DFT results

(110) NbWC2 surface (#123), 4.4 Å film / PBE (remark: doubtful: it includes the strain energy of another functional's geometry) / surface energy: 1.39 J/m2
Pd2InSb, (100)-cut slab, about 8 Å thick (on the ordered crystal's own axes) / PBE / lattice constant a: 5.267 Å / lattice constant b: 5.659 Å / mean distance to the nearest neighbour: 2.710 Å / height between the outermost atoms: 5.478 Å
(110) CrRuCuIn surface (#99), 9.1 Å film / PBEsol (remark: not the ground state; doubtful: the cells may differ in a second way, such as a distortion that only some of them made, so their differences needn't come from the stated change) / density of states within about 0.2 eV of the Fermi level: 0.892 states/eV per atom / spin polarisation near the Fermi level: -9.08 % / largest spin moment on one atom: 2.601 μB
(100) Al5P2As3 surface (#44), 7.9 Å film / r2SCAN / ionization energy: 5.82 eV
HfNbAlC (P-3m1), (11-20) surface, 4.8 Å film / PBE / mean distance to the nearest neighbour: 2.296 Å / distance between the film's outermost nuclei: 3.170 Å / shortest distance between two atoms: 2.107 Å
BaSrHf2O6 (#123) / r2SCAN / lattice constant a: 4.134 Å / lattice constant c: 8.268 Å / density: 7.965 g/cm³ / mean distance to the nearest neighbour: 2.229 Å / mean distance from Ba to its 12 nearest neighbours: 2.948 Å
Mg3PdCu8 (P-4m2), neutral Cu vacancy (12-fold site), 24-atom cell, from the pure elements / PET-OMat-S (machine-learned potential) / formation energy: 0.91 eV
HfTi2N3 (#139) / PBE / density of states within about 0.4 eV of the Fermi level: 0.382 states/eV per atom
calcia (CaO), (001) surface plane, 7.2 Å film / PBEsol / ionization energy: 4.09 eV
Ca2AsCl (#156) / LDA / calculated band gap: 1.53 eV
(010) Ga2Al2N3As surface (#8), 8.4 Å film / SevenNet-0 (machine-learned potential) / surface energy: 0.34 J/m2
mercuric sulfide (HgS) (#186) / CHGNet 0.3.0+D3(BJ) (machine-learned potential) / volume: 25.9 Å³/atom; vs experiment: HgS (F-43m): volume = 25.05 Å³/atom (diffraction)
Sr2AlNbO6 (P4/mmm) / r2SCAN / volume: 12.0 Å³/atom
BaCuZnAs2 (I-4m2) / r2SCAN / density of states within about 0.4 eV of the Fermi level: 0.397 states/eV per atom
Ge2NI (Pmn21) / rev-vdW-DF2 / calculated band gap: 0.74 eV
PbSnPCl (#160), sulfur-on-phosphorus substitution, 1 in 7 / PBE / substitution energy: -0.42 eV
(100) rutile germanium oxide surface, 6.6 Å film / TPSS / calculated smallest direct gap: 2.782 eV; vs experiment: bulk GeO2 (rutile, P42/mnm): band gap = 4.68 eV (10 K, optical absorption)
lanthanum(III) chloride (LaCl3) (#147), bromine-on-chlorine substitution, 1 in 18 / WC (remark: doubtful: it includes the strain energy of another functional's geometry) / substitution energy: 0.46 eV
(10-10) δ′-niobium mononitride surface, 5.1 Å film / PBEsol / surface energy: 2.48 J/m2
CoNiSi4 (#123), neutral cobalt vacancy, 24-atom cell / PBEsol / density of states within about 0.4 eV of the Fermi level: 0.231 states/eV per atom
MgZnSe2 (P63mc), (10-10) surface, 10.8 Å film / HSE06 / electron affinity: 3.98 eV
Pb3SnI8 (P2/m), sheet, 1 layer / PBE+D3(BJ) / ionization energy: 5.98 eV
AlGa3P4 (P-43m) / PBE+D4 / highest zone-centre vibration of the computed cell: 438.0 cm⁻¹ / energy of mixing from GaP and AlP in the F-43m structure: 2.751 meV/atom
(100) costibite cobalt sulfoantimonide surface (#31), 7.2 Å film / PBEsol / work function: 4.83 eV